Simulation summary

- reidite (zirconium(IV) silicate) (I4₁/a, tetragonal): PBE0@PBE calculated band gap 7.17 eV; vs measured: ZrSiO4 (I41/amd): band gap 7.1 eV (estimate from synchrotron-excited luminescence spectra)
- dibismuth tritelluride (R3̄m, rhombohedral): PBE+D3(BJ) calculated band gap 0.25 eV; vs measured: band gap 0.13 eV (298 K)
- Ir-Co-Ni compound IrCo₂Ni (P6̄m2, hexagonal), lattice parameters set to FeCo₂Ni values: WC calculated band gap 0.00 eV
- Ge4 Pb1 Se3 Te2 (R3m, rhombohedral), +2.4% (0001) biaxial strain: r2SCAN calculated band gap 0.81 eV
- hafnium niobium aluminum carbide Hf₃Nb₃Al₂C₄ (P3m1, trigonal), at a pressure of 2 GPa: PBEsol calculated band gap 0.00 eV
- beta-Ca₃Al₂N₄: HSE06@PBE calculated band gap 4.00 eV
- CuAu-ordered copper indium disulfide (P4̄m2, tetragonal), uniaxial strain ε = -1% along [100]: HSE03 calculated band gap 0.97 eV; vs measured: unstrained CuInS2 (chalcopyrite): band gap 1.5 eV (direct, rounded value)
- magnesium metastannate (I4/mcm, tetragonal): HSE06 calculated band gap 3.18 eV; vs measured: MgSnO3 (phase not stated): optical gap 3.38 eV (film, direct allowed, spray-deposited from 1:1 Mg:Sn solution, annealed at 500 C, Tauc plot)
- GeBi2Sb2Te7 (P-3m1), -3.6% biaxial strain in the (0001) plane: LDA calculated band gap 0.00 eV
- cubic perovskite CsHgF₃: PBE calculated band gap 0.64 eV
- 2H-silver gallate: HSEsol calculated band gap 2.06 eV; vs measured: AgGaO2 (α, delafossite, R-3m): band gap 2.38 eV
- beta-indium(II) selenide, +1.5% (0001) biaxial strain: HSE06@PBE calculated band gap 0.70 eV; vs measured: unstrained InSe (P63/mmc): band gap 1.34 eV (single crystal, 17 K, optical absorption edge)
- Ge1 N4 Si2 (P2₁/m, monoclinic), +1% (100) biaxial strain: PBE calculated band gap 3.29 eV
- B1 strontium monoselenide: GLLB-SC calculated band gap 4.29 eV; vs measured: band gap 3.81 eV (single crystal, optical spectra)
- Br5 Ca1 Cl1 Ge1, atomically thin sheet: LDA calculated band gap 1.67 eV
- sodium orthostannate (P1̄, triclinic), uniaxial strain ε = -3% along [001]: PBEsol calculated band gap 2.18 eV
- SnWS4 (P-6m2): PBE+rVV10L calculated band gap 0.00 eV
- YAlSe3 (R32): PBE0@PBE calculated band gap 2.67 eV
- Ge1 S2 Sb2 Te2 (R3m, rhombohedral), lattice parameters set to SnSb₂S₂Te₂ values: rev-vdW-DF2 calculated band gap 0.16 eV
- pyrite-type germanium(IV) oxide, lattice parameters set to RuO₂ values: r2SCAN calculated band gap 0.78 eV; vs measured: unstrained GeO2 (rutile, P42/mnm): band gap 4.68 eV
- As3 Ga2 In4 P3 (Cm, monoclinic), uniaxial strain ε = -2.25% along [001]: HSE06@PBE calculated band gap 0.96 eV
- Lu-Au-Sn compound LuAuSn (F4̄3m, cubic), uniaxially strained by +1.6% along [001], zero transverse strain: PBE+D3(BJ) calculated band gap 0.00 eV
- magnesium cadmium zinc oxide MgCdZn₂O₄ (P3m1, trigonal): PBE calculated band gap 0.64 eV
- MnFe3N (Pm-3m), -3% uniaxial strain along [110], other dimensions held: LDA calculated band gap 0.00 eV